{"formula": "Li2LaYTe4", "sg": "P2/m, #10", "xc": "DFT-LDA", "calculated smallest direct gap [eV]": 1.021}
{"formula": "ZrAuGa", "sg": "F-43m, #216", "xc": "HSEsol", "calculated smallest direct gap [eV]": 0.996}
{"formula": "Zn2TiO4 (zinc orthotitanate)", "sg": "C2/m, #12", "expt.": "Zn2TiO4 (cubic inverse spinel, Fd-3m): optical gap 3.44 eV (direct Tauc plot, phase assigned within multiphase powder, diffuse reflectance Tauc plot)", "xc": "HSE06 hybrid DFT", "calculated smallest direct gap [eV]": 4.039}
{"formula": "LuInSe2", "sg": "R3m, #160", "xc": "HSE06 hybrid DFT", "calculated smallest direct gap [eV]": 2.196}
{"formula": "AlPbO3", "sg": "P-31m, #162", "xc": "TASK", "calculated smallest direct gap [eV]": 0.968}
{"formula": "PdHgF6", "sg": "R-3", "case": "on the lattice of NiHgF6", "xc": "B3LYP+SOC", "calculated smallest direct gap [eV]": 4.000}
{"formula": "ordered Mg0.25Zn0.75O", "sg": "P3m1, #156", "case": "+0.75% strain applied along the [0001] axis", "expt.": "Mg0.25Zn0.75O (alloy, P63mc): band gap 3.83 eV (film, optical absorption)", "xc": "HSE06 hybrid DFT", "calculated smallest direct gap [eV]": 2.901}
{"formula": "Be2Si2P3Sb", "sg": "C2", "case": "on the lattice of Be2Si2P3As", "xc": "HSE06 hybrid DFT", "calculated smallest direct gap [eV]": 1.294}
{"formula": "wurtzite-derived Zn2PN3", "xc": "HSE06 hybrid DFT", "calculated smallest direct gap [eV]": 4.992}
{"formula": "rock-salt barium oxide", "sg": "Fm-3m, #225", "case": "+4.5% shear deformation between [001] and [110]", "expt.": "unstrained BaO (NaCl type, Fm-3m): smallest direct gap 3.98 eV (single crystal, 2 K, direct gap at X point)", "xc": "DD-PBE0", "remark": "doubtful: differences from other cells or methods may come from unequal k-meshes, smearings or other settings", "calculated smallest direct gap [eV]": 3.927}
{"formula": "Ga3BN2P2", "sg": "P-4m2, #115", "xc": "HSEsol", "calculated smallest direct gap [eV]": 1.016}
{"formula": "Sr2CaPbS4", "sg": "P2/m, #10", "xc": "DD-r2SCANH", "calculated smallest direct gap [eV]": 3.850}
{"formula": "ordered Mg0.8Zn0.2Se", "sg": "R3m, #160", "case": "at a pressure of 1.5 GPa", "xc": "HISS", "calculated smallest direct gap [eV]": 3.578}
{"formula": "MgCdSnS3", "sg": "P3m1, #156", "case": "+0.5% (11-20) biaxial strain", "xc": "LDA+SOC", "calculated smallest direct gap [eV]": 1.066}
{"formula": "RbCaSbCl6", "sg": "P312, #149", "xc": "HSE06 hybrid DFT", "calculated smallest direct gap [eV]": 4.451}
{"formula": "beta-gallium oxide", "sg": "C2/m, #12", "case": "+1% (001) biaxial strain", "expt.": "unstrained Ga2O3 (β, monoclinic, C2/m): smallest direct gap 4.76 eV", "xc": "HSE06 hybrid DFT", "calculated smallest direct gap [eV]": 4.059}
{"formula": "BaAg2SnS4", "sg": "I222, #23", "xc": "HSE06 hybrid DFT", "calculated smallest direct gap [eV]": 2.094}
{"formula": "InCu3S2", "sg": "C2/m, #12", "xc": "r2SCAN0", "calculated smallest direct gap [eV]": 2.311}
{"formula": "BeZnTe2", "sg": "P-4m2", "case": "+0.8% uniaxial strain along [110]", "xc": "TASK", "calculated smallest direct gap [eV]": 3.217}
{"formula": "KGeO6I", "sg": "P312, #149", "xc": "LAK", "calculated smallest direct gap [eV]": 3.671}
{"formula": "Ba2AuN", "sg": "R-3m, #166", "xc": "PBEsol+D3", "calculated smallest direct gap [eV]": 0.502}
{"formula": "rhombohedral Sb2Te3", "sg": "R-3m", "xc": "r2SCAN0+SOC", "calculated smallest direct gap [eV]": 0.514}
{"formula": "Ba3SSe2", "sg": "C2/c, #15", "xc": "WC", "calculated smallest direct gap [eV]": 2.331}
{"formula": "Ba2SeH2", "sg": "I4/mmm, #139", "xc": "HISS", "calculated smallest direct gap [eV]": 3.300, "shear modulus (Hill average) [GPa]": 18.89, "Young's modulus (Hill average) [GPa]": 48.55, "elastic constant C11 [GPa]": 83.81, "elastic constant C12 [GPa]": 12.04, "elastic constant C13 [GPa]": 20.53}
{"formula": "PbHg2Zn2Se5", "sg": "I-4m2, #119", "xc": "DFT (PBEsol)", "calculated smallest direct gap [eV]": 0.525}
{"formula": "ScIn2GaN4", "sg": "C2/m", "case": "-1.5% biaxial strain in the (010) plane", "xc": "HSE06 hybrid DFT", "calculated smallest direct gap [eV]": 2.517}
{"formula": "Cu2ZnY2Se5", "sg": "Cm, #8", "case": "in the unit cell of Cu2ZnIn2Se5", "xc": "HSE06 hybrid DFT", "calculated smallest direct gap [eV]": 1.684}
{"formula": "LiTaSe2", "sg": "P-6m2, #187", "xc": "r2SCAN meta-GGA", "calculated smallest direct gap [eV]": 1.655}
{"formula": "ScGa2N3", "sg": "Imm2", "case": "on the lattice of ScIn2N3", "xc": "vdW-DF-C09", "calculated smallest direct gap [eV]": 1.500}
{"formula": "Cu2ZnGeTe3S", "sg": "Cm, #8", "xc": "sX-LDA", "calculated smallest direct gap [eV]": 0.510}
{"formula": "MgSO4 (magnesium sulfate)", "sg": "Pmn2_1, #31", "xc": "HSE06 hybrid DFT", "calculated smallest direct gap [eV]": 7.976}
{"formula": "wurtzite H4NF", "case": "at a pressure of 12 GPa", "xc": "r2SCAN meta-GGA", "calculated smallest direct gap [eV]": 6.803}